## MAX-phase Zr$_{2}$InN, -1.6% biaxial strain in the (0001) plane
HSE results
mean atomic volume: 17.0 Å³/atom

## TiNi$_{2}$Ga in P4/mmm, no. 123, +0.8% biaxial strain in the (001) plane
r²SCAN results
mean atomic volume: 12.8 Å³/atom
experiment: unstrained TiNi2Ga (Fm-3m): volume = 12.71 Å³/atom (diffraction)

## Sr$_{3}$Au$_{2}$Fe$_{2}$O$_{5}$Se$_{2}$ in I4/mmm, no. 139
GGA-PBEsol results
mean atomic volume: 15.3 Å³/atom

## ordered Fe$_{6}$GaSi$_{0.5}$Ge$_{0.5}$ in I4/mmm, no. 139, spins ferromagnetic
GGA-PBEsol results
mean atomic volume: 11.3 Å³/atom

## Hf$_{3}$Rh in Cmcm, no. 63
PET-OMat-S (machine-learned potential) results
mean atomic volume: 19.9 Å³/atom

## Ti$_{8}$Rh in I4/mmm, no. 139
r²SCAN results
mean atomic volume: 16.4 Å³/atom

## C$_{6}$F$_{4}$I$_{2}$ in P2$_{1}$/c, no. 14, at 1.5 GPa
HSE06+D3 results
mean atomic volume: 16.4 Å³/atom
experiment: C6F4I2 (P21/c) at ambient pressure: volume = 17.39 Å³/atom (180 K, diffraction)

## Hf$_{5}$RhRu$_{4}$ in P4/mmm, no. 123, +2% biaxial strain in the (001) plane
GGA-PBEsol results
mean atomic volume: 16.9 Å³/atom

## K$_{2}$HfTaO$_{6}$ in P4/mmm, no. 123, P4/mmm order with 67% unlike pairs
r²SCAN results
mean atomic volume: 13.5 Å³/atom

## ordered HfGe$_{0.5}$Si$_{0.5}$O$_{4}$ in I$\bar{4}$, no. 82, +1.5% biaxial strain in the (001) plane
GGA-PBEsol results
mean atomic volume: 10.1 Å³/atom

## C$_{6}$H$_{15}$N$_{3}$O$_{7}$ in P2$_{1}$, no. 4
HSE06+D3(BJ) results
mean atomic volume: 8.7 Å³/atom
experiment: volume = 8.83 Å³/atom (293 K, diffraction)

## NbIrCo$_{2}$ in Amm2, no. 38
GGA-PBEsol results
mean atomic volume: 12.7 Å³/atom

## ordered Cd$_{0.5}$Hg$_{0.5}$Se in P$\bar{4}$m2, no. 115
Stillinger-Weber (force field) results
mean atomic volume: 27.9 Å³/atom

## KAlSeTe in Cc, no. 9
r²SCAN results
mean atomic volume: 32.5 Å³/atom

## TaB3 in R-3m
TM results
mean atomic volume: 8.8 Å³/atom

## Ir2Rh4Al3Ga3 in Pmmm
r²SCAN results
mean atomic volume: 13.4 Å³/atom